crystal  space group  system  method  remark  net magnetization [μ_B/atom]  lab value
PbFeBa$_{2}$S$_{6}$  P4/mmm, no. 123  -  DFT (PBEsol)  -  0.37  -
cubic BaSrScFeO6  F-43m  -  r2SCAN+rVV10  not the ground state  0.30  -
Ni$_{2}$Mn  Pnma, no. 62  -  r2SCAN meta-GGA  -  0.05  -
Cd$_{2}$Co$_{2}$AuRhTa$_{2}$  P-4m2, no. 115  -  DFT (PBEsol)  -  0.14  -
NiPt$_{2}$Co  P4/mmm, no. 123  -  OFR2  -  0.82  -
CoPd7Si2  I4/mmm  -  MS0  -  0.27  -
VSrF$_{6}$  R-3m, no. 166  moments aligned ferromagnetically  LDA+U  -  0.12  -
Pt$_{3}$Co  Pm-3m, no. 221  -1% isotropic strain within the (110) plane  PBEsol+SOC  -  0.66  unstrained Co0.25Pt0.75 (Pm-3m): saturation moment per atom 0.7 μB
VMoCu14  Imm2  -  r2SCAN+rVV10  -  0.16  -
FeIr2  C2/m  spins 120° spiral  DFT (PBEsol)  -  0.00  -
BiFeBa$_{2}$O$_{6}$  Fm-3m, no. 225  -  PBEsol+SOC  not the ground state  0.30  -
SmSeF  R-3m  -  DFT (PBEsol)  -  1.67  -
Mn$_{2}$N  P-31m, no. 162  120° magnetic order  r2SCAN meta-GGA  -  0.00  -
RuHf$_{3}$Ca$_{4}$O$_{12}$  P4/mmm, no. 123  -  r2SCAN meta-GGA  -  0.11  -
MnRh  Pm-3m  -  HISS  -  2.42  -
Gd$_{2}$C  R-3m, no. 166  uniaxial strain ∥ [0001]: -3%  PBEsol+U  -  5.15  unstrained Gd2C (anti-CdCl2-type layered rhombohedral, R-3m): saturation moment per atom 5.2 μB (single crystal, 2 K, vibrating sample magnetometry)